## SrPbZrSnO6 (Pm)
r2SCAN meta-GGA results
computed smallest direct gap: 3.320 eV

## Y₃AlN₄ (R-3m, #166)
HSE06 hybrid DFT results
computed smallest direct gap: 2.185 eV

## Ga₃PAs₂ (P3m1, #156), -3% axial strain in the [1-100] direction
optB88-vdW results
computed smallest direct gap: 0.717 eV

## ScPb₂NbO₆ (Pmm2, #25), biaxially strained by -4.5% in the (010) plane, cell otherwise fixed
r2SCAN meta-GGA results
computed smallest direct gap: 2.766 eV
experimental value: unstrained ScPb2NbO6 (alloy, Pm-3m): band gap = 3.2 eV (optical absorption edge)